Rb2LiVBr6 [P-3m1] by r²SCAN (remark: doubtful: the run may have ended in a false, metastable or unconverged electronic or spin state) => average DOS within approximately ±0.4 eV of the Fermi level 0.331 states/eV per atom
francium chromium selenide FrCrSe₂ [R-3m] by GGA-PBEsol => mean atomic volume 25.9 Å3/atom
U-Pd-In compound U₂Pd₂In [P4/mbm], (100) slab, 7.5 Å slab by GGA-PBEsol => net magnetic moment μ 0.06 Bohr magnetons per atom
Sr₂NiO₃Cl [P4/nmm], (100) slab, 9.5 Å slab by GGA-PBEsol => surface energy σ 0.88 J m⁻²
hafnium gallium antimonide Hf₅GaSb₃ [P6₃/mcm], bismuth-on-antimony substitution (BiSb), substitution level 1/12 by r²SCAN => ΔE_sub 0.99 eV
ZnGe₂O₅ [C2/c] by GGA-PBEsol => computed E_gap 1.82 eV
Ta2RuCo5 [Cmmm] by LDA => average DOS within approximately ±0.4 eV of the Fermi level 1.151 states/eV per atom
lanthanum iridium gallium arsenide La₂Ir₄GaAs₃ [P-4m2] by GGA-PBEsol => average DOS within approximately ±0.4 eV of the Fermi level 0.551 states/eV per atom
ordered Li₃Ta₀.₅Nb₀.₅O₄ [P-1] by MS-B86bl => conduction-band effective mass 1.06 m0
scandium tantalum niobium carbide ScTa₅Nb₁₀C₈ [P3m1], middle pair by HSE => average DOS within approximately ±0.4 eV of the Fermi level 0.311 states/eV per atom
β-GaS, aluminum-on-gallium substitution (AlGa), substitution level 1/16 by GW (G0W0 from HSE06) => computed maximum gap around the Fermi energy 2.756 eV, computed energy separation between the highest filled and lowest empty states 2.756 eV; vs lab value: undoped GaS (layered hexagonal, P63/mmc): band gap = 2.52 eV (photoconductivity spectroscopy)
Cs2PbF2Cl2 [I4/mmm], (100) surface, 12.2 Å film by r²SCAN+SOC => CBM depth below vacuum 2.10 eV